Simulation summary

compound, symmetry, case, method, remark, result, observed
Be2AlGaSi2As6, P1, -, PBEsol, -, average volume per atom 20.1 Å³ per atom, -
ScFeCr2O6, R3, -, HSE06, not the ground state, highest spin moment of any atom 4.232 μB, -
Cu₂HgGeSe₂Te₂, #38, -, r²SCAN, -, maximum first-shell bond length around copper 2.571 Å, -
cubic GeTe, Fm-3m, at 2 GPa, LDA, -, average volume per atom 24.7 Å³ per atom, GeTe (Fm-3m) at ambient pressure: volume 26.81 Å³/atom (diffraction)
BaSrLaTaO₆, #8, -, r²SCAN, -, average volume per atom 15.7 Å³ per atom, -
Fe₅Ga₂Pb, #139, -, PBEsol, -, average volume per atom 13.0 Å³ per atom, -
Sb2InSn, P4/mmm, -2% biaxial strain in the (001) plane, HISS, doubtful, E_strained − E_unstrained 12.31 meV per atom, -
URhAl, P-62m, +0.75% uniaxial strain along [0001], HSE06, -, calculated energy gap 0.00 eV, "unstrained URhAl (P-62m): band gap 0 eV (a metal, no gap)"
CuAu-ordered CuInS2, P-4m2, -1% uniaxial strain along [110], r2SCAN0, -, power reflection coefficient at 589 nm 22.61 %; RI at 589 nm 2.813; Im(ñ) at 589 nm 0.018; RI at 193 nm 2.949; Im(ñ) at 193 nm 1.308, "unstrained CuInS2 (chalcopyrite, I-42d): refractive index 2.6"
monoclinic ZrO₂, #14, strained +4.5% in shear between [100] and [010], HSE06+BSE, -, Eb (lowest direct exciton) 0.481 eV; E_opt (first bright exciton) 4.861 eV; refractive index n at 589 nm with electron-hole interaction 2.294, "unstrained ZrO2 (baddeleyite, P21/c): refractive index 2.2 (at 589 nm)"
SbGaO₃, #8, -, HSE06, -, ΔEf -1.57 eV atom⁻¹, -
NiAl2Cu3, Pmmm, -, SevenNet-l3i5 (machine-learned potential), -, K0 137 GPa, -
Cd₂Mg₃S₃Se₂, #44, -, HSE06, -, calculated lowest direct bandgap 2.832 eV, -
ScSbRu₂O₆, #12, -, MACE-MPA-0 (machine-learned potential), -, isotropic shear modulus μ (Hill approximation) 54.66 GPa; VRH Young's modulus 149.4 GPa; Poisson's ratio (Hill) 0.366; longitudinal wave speed cL in a polycrystal 6.308 km s⁻¹; aggregate shear-wave velocity VS 2.896 km s⁻¹; θD^el 426.2 K, -
C₆H₈B₂O₄, #2, -, r2SCAN+D3(BJ), -, average volume per atom 8.7 Å³ per atom, "volume 9.30 Å³/atom (293 K, diffraction)"
SnGeS₂Se₂, #8, (100)-plane biaxial strain: -1%, r2SCAN+D3(BJ), -, hole conductivity effective mass (directional harmonic mean) 0.600 m_e; E_strained − E_unstrained 2.516 meV per atom; avg. in-plane stress (+ = tension) -1.716 GPa, -
Pd₅Cu, #189, -, EAM (force field), -, K0 183 GPa, -
ZnPb₄Se₄Te, #107, -, r²SCAN, -, calculated lowest direct bandgap 0.850 eV, -
RuCo₂NiGe₄, #6, -, PBEsol, -, average volume per atom 13.3 Å³ per atom, -
MgScAl6, P4/mmm, "+1% biaxial strain in the (001) plane, other dimensions held", rev-vdW-DF2, -, calculated energy gap 0.00 eV, -
W₃VCrN₅, #160, -, PET-OMat-S (machine-learned potential), not the ground state, average volume per atom 9.7 Å³ per atom, -
Zr₃AlN, #63, -, MACE-MPA-0 (machine-learned potential), -, average volume per atom 17.3 Å³ per atom, -
Mg2Zn6SeSTe6, Cm, -, SevenNet-l3i5 (machine-learned potential), -, wavenumber of the lowest-lying optical phonon at the Brillouin zone centre (negative if imaginary) 32.47 1/cm, -
Ti₂Ni₂SiGe, #11, external pressure of 4 GPa, PBEsol, -, average volume per atom 12.9 Å³ per atom, -
Nb3Mo2Rh, Cmmm, -, MACE-MPA-0 (machine-learned potential), without LO-TO splitting, ω_max(Γ) 246 1/cm, -
CdBH₅, #15, -, GLLB-SC, -, me* 0.65 m_e, -
C₆H₂B₂Cl₂S₄, #2, external pressure of 2 GPa, rVV10, doubtful, hole conductivity effective mass (directional harmonic mean) 0.833 m_e, -
HfZr₂TaSe₈, #10, +0.8% axial strain in the [100] direction, rev-vdW-DF2, -, calculated energy gap 0.00 eV, -
GaAl₃P₂Sb₂, #38, -2% axial strain in the [001] direction, optB88-vdW, -, me* 0.14 m_e, -
P, #166, initial space group C2/m, rev-vdW-DF2, -, D(E) averaged from about 0.2 eV below to about 0.2 eV above EF 0.149 states/eV per atom; total energy with respect to the R3̄m structure 0.00 meV per atom, -
Cu₃AsTe₄, #31, (001)-plane biaxial strain: -1.5%, r²SCAN, -, average volume per atom 25.9 Å³ per atom, -
La₄SnSbTe₂, #10, fixed La₄SnAsTe₂ cell, BEEF-vdW, -, D(E) averaged from about 0.2 eV below to about 0.2 eV above EF 0.380 states/eV per atom, -